We ran MACE-MPA-0 (machine-learned potential) on a neutral In vacancy in LiZrNiIn (F-43m) (32-atom cell, from the pure elements) and found that its formation enthalpy is 3.46 eV. When rhombohedral Ni$_3$Ge$_2$ (0001) (R$\bar{3}$m, #166) (12.2 Å film) is calculated with DFT (r2SCAN), the E$_{vac}$ − E$_F$ is 4.73 eV. When a (0001) slab of MgGa$_2$ (about 10 Å thick, with In for the outermost Ga) is calculated with hybrid DFT (HSE06) (remark: doubtful), the E$_{vac}$ − E$_F$ is 4.14 eV. We ran rev-vdW-DF2 on Zr6AuSn2 (P31m) and found that its density of electronic states g(E) within roughly 0.4 eV on either side of the Fermi level is 1.013 states/eV per atom. We ran PET-OMAD-S (machine-learned potential) on the neutral $\mathrm{V_{As}}$ defect in monoclinic Ba$_2$GeNAs (P2$_1$/m, #11) (40-atom cell, from the pure elements) and found that its formation enthalpy is 1.67 eV. When a neutral S-on-P antisite in Cs2NiP2S6 (P21/c) (44-atom cell) is calculated with r2SCAN50, the calculated maximum bandgap in the neighbourhood of the Fermi energy is 5.035 eV, the calculated E$_{gap}$ (HOMO-LUMO) is 5.035 eV, the total magnetic moment per cell is 7 μB and the largest on-site spin moment is 1.779 μB. We ran hybrid DFT (HSE06) on S substituting for O in Y2BiO2 (I4/mmm) (1 in 10) and found that its density of electronic states g(E) within roughly 0.4 eV on either side of the Fermi level is 0.116 states/eV per atom. When monoclinic Pt$_3$TeSe$_2$S$_3$ (Cm, #8) is calculated with r2SCAN+D3(BJ), the enthalpy of formation is -0.45 eV/atom. When B2 VTc is calculated with MACE-MPA-0 (machine-learned potential), the mean atomic volume is 13.8 Å3/atom. Measurements on it find a volume of 13.77 Å³/atom (diffraction). When orthorhombic Sc$_2$Ru$_3$In (Cmmm, #65) is calculated with vdW-DF-cx, the density of electronic states g(E) within roughly 0.4 eV on either side of the Fermi level is 0.959 states/eV per atom. We ran SCAN+rVV10 on Sn substituting for Si in Ta3Si2 (P4/mbm) (1 in 12) and found that its density of electronic states g(E) within roughly 0.4 eV on either side of the Fermi level is 0.486 states/eV per atom. When tetragonal MnCu$_4$S$_5$ (100) (I$\bar{4}$, #82) (12.1 Å film) is calculated with vdW-DF2 (remark: doubtful: it includes the strain energy of another functional's geometry), the surface energy σ is 0.84 J/m^2. When a 2D slab of MnPt$_3$O$_8$ is calculated with LDA+U, the calculated maximum bandgap in the neighbourhood of the Fermi energy is 1.310 eV and the calculated E$_{gap}$ (HOMO-LUMO) is 1.310 eV. We ran DFT (PBEsol) on the $\mathrm{Bi_{Ti}}$ defect in tetragonal TiS$_2$ (I4$_1$/amd, #141) (1 in 8) and found that its c-axis lattice parameter is 9.871 Å, its average distance from the impurity site to the 6 nearest atoms is 2.702 Å and its relative change in volume per atom is 6.657 %. We ran r2SCAN+SOC on Sr2Au4InSn3 (C222) and found that its density of electronic states g(E) within roughly 0.4 eV on either side of the Fermi level is 0.386 states/eV per atom. We ran hybrid DFT (HSE06) on the $\mathrm{Ti_{Zr}}$ defect in cubic ZrCuGa (F$\bar{4}$3m, #216) (1 in 8) and found that its ΔE$_{sub}$ is 0.74 eV.